{"compound": "tetragonal Y2Ni3AgSn4", "space_group": "P-4m2", "method": "r²SCAN", "average Bader volume of Y [Å³]": 17.1, "average Bader volume of Ni [Å³]": 17.1, "average Bader volume of Ag [Å³]": 20.8, "average Bader volume of Sn [Å³]": 23.4}
{"compound": "C5H9Br4FeN2", "space_group": "P21", "method": "r2SCAN+rVV10", "me* [mₑ]": 34.00}
{"compound": "tetragonal PtCuZn2", "space_group": "I4/mmm", "method": "r²SCAN", "ε″ (interband, 0.5 eV)": 34, "ε″ (interband, 0.75 eV)": 31, "ε″ (interband, 1 eV)": 36, "ε″ (interband, 1.25 eV)": 23, "ε″ (interband, 1.5 eV)": 15, "ε″ (interband, 2 eV)": 8.8}
{"compound": "orthorhombic Ta4W3Ru", "space_group": "Pmmm", "method": "r²SCAN", "unscreened Drude plasma energy [eV]": 5.79, "minimum Drude plasma frequency over polarization directions [eV]": 5.51, "plasmonic quality factor −ε1/ε2 at 633 nm": 0.06, "αs (opaque sample) [%]": 37, "VLT (10 nm film) [%]": 18, "avg. Im ε_inter for λ from 800 to 2500 nm": 39}
{"compound": "tetragonal Rh2PdInB", "space_group": "P4/mmm", "method": "r²SCAN", "mean atomic volume [Å^3/atom]": 14.1}
{"compound": "tetragonal Sr3Sn2N2", "space_group": "I4/mmm", "method": "r²SCAN", "density of electronic states at εF [per eV per atom]": 0.32}
{"compound": "Hg3H2As2O8", "space_group": "C2/c", "method": "r2SCAN+rVV10", "density of states effective mass for electrons [mₑ]": 1.4, "electron effective density of states (Nc) at room temperature [cm^-3]": 3.9e+19, "ΔE to next CB [eV]": 0.79, "mh* [mₑ]": 1.5, "hole DOS effective mass [mₑ]": 1.9, "VB effective density of states at room temperature [cm^-3]": 6.4e+19}
{"compound": "orthorhombic Mg2Ag7Al2", "space_group": "Imm2", "method": "r²SCAN", "unscreened Drude plasma energy [eV]": 5.75, "minimum Drude plasma frequency over polarization directions [eV]": 4.44, "plasmonic quality factor −ε1/ε2 at 633 nm": 0.60, "αs (opaque sample) [%]": 27, "VLT (10 nm film) [%]": 19, "spectral width of the hyperbolic regime [eV]": 0.00}
{"compound": "Na5Sr3", "space_group": "P4/mmm", "method": "r²SCAN", "unscreened Drude plasma energy [eV]": 3.94, "lowest bulk plasmon energy [eV]": 5.45, "plasmonic quality factor −ε1/ε2 at 633 nm": 4.0, "αs (opaque sample) [%]": 16, "VLT (10 nm film) [%]": 74, "spectral width of the hyperbolic regime [eV]": 0.00}
{"compound": "orthorhombic Zr2Pt3", "space_group": "Cmcm", "method": "r²SCAN", "ε″ (interband, 3 eV)": 15, "ε″ (interband, 5 eV)": 15}
{"compound": "monoclinic TiAu4Al", "space_group": "C2/m", "method": "r²SCAN", "CIE 1976 lightness": 78, "CIELAB red-green coordinate a*": 1, "color parameter b*": 2, "chroma in the CIE L*a*b* colour space": 2}
{"compound": "Pd5Si", "space_group": "Cm", "method": "r²SCAN", "intraband plasma frequency [eV]": 5.32, "Fermi-surface rms average of vF [×10⁵ m/s]": 5.48, "ρλ [×10⁻¹⁶ Ω m²]": 10.3, "smallest intraband plasma frequency [eV]": 4.77, "largest principal plasma frequency [eV]": 5.64, "best-axis ρλ [×10⁻¹⁶ Ω m²]": 8.62}
{"compound": "tetragonal Nb4MoSb4", "space_group": "I4/m", "method": "r²SCAN", "main component Vzz of the EFG tensor at Nb [×10²¹ V/m²]": -3.31, "EFG asymmetry parameter η at the Nb site": 0.69, "magnitude of e²qQ/h at the Nb site [MHz]": 25.6, "highest nuclear quadrupole resonance frequency of niobium [MHz]": 4.10, "main component Vzz of the EFG tensor at Mo [×10²¹ V/m²]": -5.07, "EFG asymmetry parameter η at the Mo site": 0.00}
{"compound": "La6RhIrPt2", "space_group": "R3", "method": "r²SCAN", "La 5d partial density of states at the Fermi level per eV per La atom": 0.77, "La 4f partial density of states at the Fermi level per eV per La atom": 0.084, "Rh 4d partial density of states at the Fermi level per eV per Rh atom": 0.16, "Ir 5d partial density of states at the Fermi level per eV per Ir atom": 0.15, "Pt 5d partial density of states at the Fermi level per eV per Pt atom": 0.086}
{"compound": "tetragonal SrCrRuP2", "space_group": "I-4m2", "method": "r²SCAN", "modulus of elasticity in shear [GPa]": 45.6, "E-modulus [GPa]": 115, "Poisson's ratio σ": 0.26, "theoretical density [g/cm^3]": 5.43, "bulk modulus B [GPa]": 77.1, "universal elastic anisotropy index": 0.91}
{"compound": "orthorhombic CaAgF3", "space_group": "Pnma", "method": "r²SCAN", "energy above the convex hull [meV per atom]": 69, "cohesive energy per atom [eV atom⁻¹]": 4.46, "theoretical density [g/cm^3]": 4.52}
{"compound": "Hf4V2Ga3C3", "space_group": "C2/c", "method": "r²SCAN", "Hf 5d partial density of states at the Fermi level per eV per Hf atom": 0.43, "V 3d partial density of states at the Fermi level per eV per V atom": 1.02, "Ga 4s partial density of states at the Fermi level per eV per Ga atom": 0.014, "Ga 4p partial density of states at the Fermi level per eV per Ga atom": 0.13, "C 2p partial density of states at the Fermi level per eV per C atom": 0.041}
{"compound": "hexagonal La3HfBi5", "space_group": "P6_3/mcm", "method": "r2SCAN+rVV10", "DOS-weighted average of E − EF over occupied Bi 6s states [eV]": -10.88, "per-atom electron population of the occupied Bi(6p) states": 3.5, "DOS-weighted average of E − EF over occupied Bi 6p states [eV]": -2.45}
{"compound": "Zn2CoPoO6", "space_group": "C2/c", "method": "r2SCAN+U", "main component Vzz of the EFG tensor at Zn [×10²¹ V/m²]": -2.40, "EFG asymmetry parameter η at the Zn site": 0.64, "magnitude of e²qQ/h at the Zn site [MHz]": 7.07, "highest nuclear quadrupole resonance frequency of zinc [MHz]": 1.98, "main component Vzz of the EFG tensor at Co [×10²¹ V/m²]": 9.60, "EFG asymmetry parameter η at the Co site": 0.84}
{"compound": "orthorhombic ScMn3C2", "space_group": "Amm2", "method": "r²SCAN", "ε″ (interband, 0.5 eV)": 30, "ε″ (interband, 0.75 eV)": 24, "ε″ (interband, 1 eV)": 21, "ε″ (interband, 1.25 eV)": 22, "ε″ (interband, 1.5 eV)": 22, "ε″ (interband, 2 eV)": 19}
{"compound": "monoclinic K6OI2Cl2", "space_group": "C2/m", "method": "r2SCAN+rVV10", "closest K–O contact distance [angstrom]": 2.60, "closest K–Cl contact distance [angstrom]": 3.09, "closest K–I contact distance [angstrom]": 3.46}
{"compound": "monoclinic C6H9NO6", "space_group": "Cc", "method": "r2SCAN+rVV10", "mean atomic volume [Å^3/atom]": 8.2, "expt.": "volume = 8.66 Å³/atom (294 K, diffraction)"}
{"compound": "monoclinic KVPS5", "space_group": "C2/m", "method": "r2SCAN+rVV10", "me* [mₑ]": 4.90}
{"compound": "SrCa2Pd3Pt6", "space_group": "R-3m", "method": "r²SCAN", "density of electronic states at εF [per eV per atom]": 0.58}